First-principles data

According to SevenNet-0 (machine-learned potential), CuSn (P6/mmm) (+2.4% biaxial strain in the (0001) plane) has an energy relative to the unstrained cell of 6.165 meV/atom and a mean in-plane stress, positive in tension of 1.945 GPa. According to HSE06@PBE, ordered Hf0.5Zr0.5O2 (I41/a) has a calculated band gap of 6.29 eV. At the HSE06 level, calcium magnesium silicide (Pnma) ((001) biaxial strain, ε_∥ = -2.25%, ε_⊥ = 0) (remark: doubtful: the step to a band edge, which was taken from another method's bands, may not hold here) shows a calculated smallest direct gap of 0.312 eV. Experimentally, unstrained CaMgSi (Pnma) has a band gap of 0.26 eV (photoemission). According to LDA, As2P5I3 (Cm) (external pressure of 8 GPa) has a volume of 20.5 Å³ per atom. According to PBEsol, Sn2Zn3Pt3 (Pmm2) has a density of states within about 0.2 eV of the Fermi level of 0.348 states/eV per atom. At the PBEsol level, a sheet of AgBP2S6 (-0.75% biaxial strain in its plane) shows an electron effective mass of 0.70 electron masses. According to MS2, GaAu2Sb (Pmn21) has a calculated band gap of 0.00 eV. According to SevenNet-l3i5 (machine-learned potential), CrW2Ta2Ti (C2/m) (uniaxial [100] strain of +2.4%) has an energy relative to the unstrained cell of 4.049 meV/atom and a uniaxial stress, positive in tension of 3.344 GPa. According to BLYP, tungsten triselenide (P4/nmm) (remark: doubtful) has a density of states within about 0.2 eV of the Fermi level of 0.314 states/eV per atom. At the PBE+U level, VBaP2O8 (C2/c) shows a formation energy of -2.95 eV per atom. According to PET-OMAD-S (machine-learned potential), Ti2CaBaO6 (P4/mmm) (uniaxial [110] strain of +0.5%) has an energy relative to the unstrained cell of 0.263 meV/atom and a uniaxial stress, positive in tension of 1.392 GPa. At the HSE06@PBE level, ordered Hf0.75Zr0.25O2 (Amm2) (+1.5% biaxial strain parallel to (001)) shows a calculated band gap of 6.10 eV. According to r2SCAN+rVV10, ordered Ge0.125Si0.875C (R3m) (-0.8% biaxial strain parallel to (0001)) has an electron effective mass of 0.51 electron masses. According to PBE+D3(BJ), ordered Sb2Se1.5S1.5 (Pmn21) (-2.4% biaxial strain parallel to (010)) has a lattice constant a of 3.822 Å, a lattice constant b of 11.80 Å, a lattice constant c of 10.87 Å, a density of 5.556 g/cm³, a mean distance to the nearest neighbour of 2.607 Å and a shortest distance from Se to its first shell of neighbours of 2.648 Å. According to SevenNet-l3i5 (machine-learned potential), CuNiCo (Imm2) has a volume of 10.9 Å³ per atom. At the MACE-MPA-0 (machine-learned potential) level, VTiHfN3 (I4mm) (+1% biaxial strain parallel to (001)) shows a volume of 10.4 Å³ per atom. According to PBEsol, ordered Mg0.5Zn0.5Te (P3m1) (remark: doubtful) has a mean electronic relative permittivity of 7.210. According to r2SCAN, Ga3In4N3Sb4 (Cm) (external pressure of 1.5 GPa) has a density of states within about 0.4 eV of the Fermi level of 0.124 states/eV per atom. According to LAK, Zr2CaBaO6 (P4/mmm) (remark: doubtful: it includes the strain energy of another functional's geometry) has a formation energy of -3.54 eV per atom. According to r2SCAN, Al4Ni3 (C2/m) (remark: doubtful: it includes the strain energy of another functional's geometry) has a formation energy of -0.39 eV per atom. According to PBEsol, HgK2O2 (I4/mmm) (-1% biaxial strain parallel to (110)) has a volume of 20.6 Å³ per atom. Experimentally, unstrained HgK2O2 (I4/mmm) has a volume of 21.47 Å³/atom (diffraction). According to SevenNet-0 (machine-learned potential), AlGaIn2Sb4 (P3m1) has an elastic constant C44 of 12.68 GPa. At the PBE+D3(BJ) level, HfZrS2Se2 (P-3m1) (-2% biaxial strain in the (0001) plane) shows an energy relative to the unstrained cell of 7.470 meV/atom and a mean in-plane stress, positive in tension of -2.774 GPa. At the LDA level, CuGaSeTe (I212121) (+3% biaxial strain in the (001) plane) shows a lattice constant a of 5.888 Å, a lattice constant b of 5.899 Å, a lattice constant c of 10.98 Å, a density of 5.921 g/cm³, a mean distance to the nearest neighbour of 2.450 Å and a shortest distance from Se to its first shell of neighbours of 2.407 Å.